Calculated properties

r²SCAN+U gives Mg2Ni4PtO8 (I4/mmm) a formation enthalpy of -1.62 eV atom⁻¹. r²SCAN+rVV10 gives CaEu2H6 (P-6) a theoretical density of 5.13 g cm⁻³, an energy above the lowest-energy combination of other phases of 7 meV per atom and a cohesive energy per atom of 3.04 eV atom⁻¹. r2SCAN meta-GGA predicts that Mn4FeIr (P4/mmm) has a theoretical density of 9.58 g cm⁻³, an energy above the lowest-energy combination of other phases of 39 meV per atom, a cohesive energy per atom of 4.32 eV atom⁻¹ and a DOS(E_F) of 0.48 per eV per atom. r2SCAN meta-GGA predicts that AgCo3CrS5 (R3m) has an atomic volume of 18.7 Å³ per atom. HSE06 hybrid DFT predicts that Be2SiC2 (P-4m2) has a calculated E_gap of 1.54 eV. r2SCAN meta-GGA gives BaMgZnAs2 (Cmme) an atomic volume of 24.5 Å³ per atom. PBEsol, fully quasi-harmonic gives Pa3ZrS4 (Pm-3m) a fully quasi-harmonic average linear thermal expansivity at room temperature using the PBEsol functional of 7.9 ppm/K. r2SCAN meta-GGA gives Cs6I5 (C2/m) a formation enthalpy of -1.60 eV atom⁻¹. r²SCANh predicts that NaNO (P-1) has a formation enthalpy of -0.78 eV atom⁻¹. r2SCAN meta-GGA gives Ti2V4H13 (Amm2) a maximum magnetic moment on an individual atom of 1.23 μ_B, a saturation magnetization of 0.00 T and an absolute DOS spin polarization at E_F of 0.0 %. r2SCAN meta-GGA gives CuZr3S6 (Cm) a theoretical density of 4.23 g cm⁻³, a cohesive energy per atom of 5.45 eV atom⁻¹ and a DOS(E_F) of 0.352 per eV per atom. DFT (PBE) gives KLaTe2 (P63/mmc) an atomic volume of 39.8 Å³ per atom. Experiment gives KLaTe2 (R-3m) a volume of 38.36 Å³/atom (diffraction). HSE06 hybrid DFT gives AgBSe2 (I-42d) a calculated smallest direct gap of 2.62 eV. r2SCAN meta-GGA gives ThRhGe (Pnma) a theoretical density of 11.09 g cm⁻³, an energy above the lowest-energy combination of other phases of 44 meV per atom, a cohesive energy per atom of 6.04 eV atom⁻¹ and a DOS(E_F) of 0.64 per eV per atom. r²SCAN+U gives FeMo2O4 (I41/amd) a theoretical density of 6.07 g cm⁻³. HSE06 hybrid DFT predicts that LiCu2SbS4 (I-4) has a calculated E_gap of 1.46 eV.